DFT (r2SCAN) gives GaAl2B2Sb5 (R3m) a lattice constant a of 4.101 Å, a lattice constant c of 50.87 Å, a density of 5.069 g/cm³, a mean distance to the nearest neighbour of 2.450 Å, a shortest distance from Ga to its first shell of neighbours of 2.570 Å and a longest distance from Ga to its first shell of neighbours of 2.622 Å. DFT (r2SCAN) gives Na3LuBr6 (R3) a lattice constant a of 7.291 Å, a lattice constant c of 19.71 Å, a density of 3.970 g/cm³ and a mean distance to the nearest neighbour of 2.802 Å. DFT-PBEsol gives KNaAg2C4N4 (P2/m) (at 2 GPa) a lattice constant a of 6.470 Å, a lattice constant b of 3.598 Å, a lattice constant c of 8.697 Å, a density of 3.135 g/cm³, a mean distance to the nearest neighbour of 1.540 Å and a shortest distance from Ag to its first shell of neighbours of 2.007 Å. DFT (r2SCAN) gives Mg4Bi2AsPO12 (Amm2) a lattice constant a of 5.343 Å, a lattice constant b of 7.854 Å, a lattice constant c of 12.09 Å, a density of 5.324 g/cm³, a mean distance to the nearest neighbour of 1.823 Å and a longest distance from As to its first shell of neighbours of 1.691 Å. DFT (r2SCAN) predicts that AgCu3Al2 (P3m1) has a lattice constant a of 2.748 Å, a lattice constant c of 12.62 Å, a density of 7.093 g/cm³ and a mean distance to the nearest neighbour of 2.587 Å. DFT (r2SCAN) gives Ru2Al3 (I4/mmm) a lattice constant a of 3.078 Å, a lattice constant c of 14.27 Å, a density of 6.954 g/cm³ and a mean distance to the nearest neighbour of 2.540 Å. DFT (r2SCAN) predicts that WNi6Zn (P4/mmm) ((001) biaxial strain, ε = -1%) has a lattice constant a of 3.539 Å, a lattice constant c of 7.135 Å, a density of 11.18 g/cm³, a mean distance to the nearest neighbour of 2.502 Å, a shortest distance from Ni to its first shell of neighbours of 2.502 Å and a longest distance from Ni to its first shell of neighbours of 2.522 Å. DFT (r2SCAN) predicts that strontium orthogermanate (I4/mmm) ((001) biaxial strain, ε = +1%) has a lattice constant a of 3.873 Å, a lattice constant c of 12.27 Å, a density of 5.628 g/cm³, a mean distance to the nearest neighbour of 2.071 Å, a shortest distance from Ge to its first shell of neighbours of 1.885 Å and a longest distance from Ge to its first shell of neighbours of 1.937 Å. DFT (r2SCAN) gives Pt2AgCu3 (P4/mmm) a lattice constant a of 2.793 Å, a lattice constant c of 10.57 Å, a density of 13.88 g/cm³ and a mean distance to the nearest neighbour of 2.628 Å. DFT (r2SCAN) predicts that CABB double perovskite (external pressure of 1 GPa) has a lattice constant a of 11.21 Å, a density of 5.015 g/cm³, a mean distance to the nearest neighbour of 3.013 Å, a shortest distance from Ag to its first shell of neighbours of 2.768 Å, a longest distance from Ag to its first shell of neighbours of 2.768 Å and a change in volume of -3.525 %. In the lab, Cs2AgBiBr6 (Fm-3m) at ambient pressure shows a = 11.29 Å (293 K, powder X-ray diffraction). r2SCAN+D3(BJ) gives NS2O (P-1) (external pressure of 8 GPa) a lattice constant a of 3.578 Å, a lattice constant b of 7.272 Å, a lattice constant c of 9.611 Å, a density of 2.805 g/cm³, a mean distance to the nearest neighbour of 1.530 Å and a shortest distance from O to its first shell of neighbours of 1.469 Å. r2SCAN+D3(BJ) predicts that Se4O9 (R-3) ((0001) biaxial strain, ε = -2%) has a lattice constant a of 8.805 Å, a lattice constant c of 14.14 Å, a density of 4.825 g/cm³, a mean distance to the nearest neighbour of 1.731 Å, a shortest distance from Se to its first shell of neighbours of 1.685 Å and a longest distance from Se to its first shell of neighbours of 1.862 Å.